Computed values

| Compound | Symmetry | Case | Theory | Result | measured |
|---|---|---|---|---|---|
| TaWSe4 | - | isolated sheet | DFT (PBEsol) | formation energy -0.61 eV/atom | - |
| HfTi3O8 | P2/m, no. 10 | -1.2% biaxial strain in the (001) plane | DFT (PBE) | energy relative to the unstrained cell 3.214 meV/atom; mean in-plane stress, positive in tension -3.726 GPa | - |
| In2O3 | C2/m, no. 12 | - | HSE06@PBE | computed band gap 2.22 eV | In2O3 (Ia-3): band gap = 2.95 eV (ceramic, diffuse reflectance) |
| Hf2Au | I4/mmm, no. 139 | +0.75% biaxial strain in the (001) plane | DFT (PBEsol) | volume 19.9 Å³/atom | unstrained Hf2Au (I4/mmm): volume = 20.19 Å³/atom (diffraction) |
| Mg3Cd3Sb4 | P-42m, no. 111 | at 3 GPa | PBE+D4 | volume 27.7 Å³/atom | - |
| Si3Ge2Sn | Imm2 | -0.5% biaxial strain in the (001) plane | DFT (PBE) | longest distance from Sn to its first shell of neighbours 2.611 Å; strain normal to the (001) plane 0.377 % | - |
| Hf2Au3Ga3 | Amm2, no. 38 | -0.8% uniaxial strain along [001] | MACE-MPA-0 (machine-learned potential) | volume 17.5 Å³/atom | - |
| Lu2Co12As7 | P-6, no. 174 | - | DFT (PBE) | formation energy -0.45 eV/atom | - |
| Fe2PtNi | Cmmm, no. 65 | -3% uniaxial strain along [001] | PET-OMat-S (machine-learned potential) | volume 12.5 Å³/atom | - |
| Pd4SiGe | P-6m2, no. 187 | on the lattice of Co4SiGe | WC | density of states within about 0.2 eV of the Fermi level 0.304 states/eV per atom | - |
| B3P2As | I-4m2, no. 119 | +1% uniaxial strain along [100] | DFT (PBEsol) | electron effective mass 0.32 m_e | - |
| CdZn5P4 | P-42m | - | PET-OMat-S (machine-learned potential) | volume 19.7 Å³/atom | - |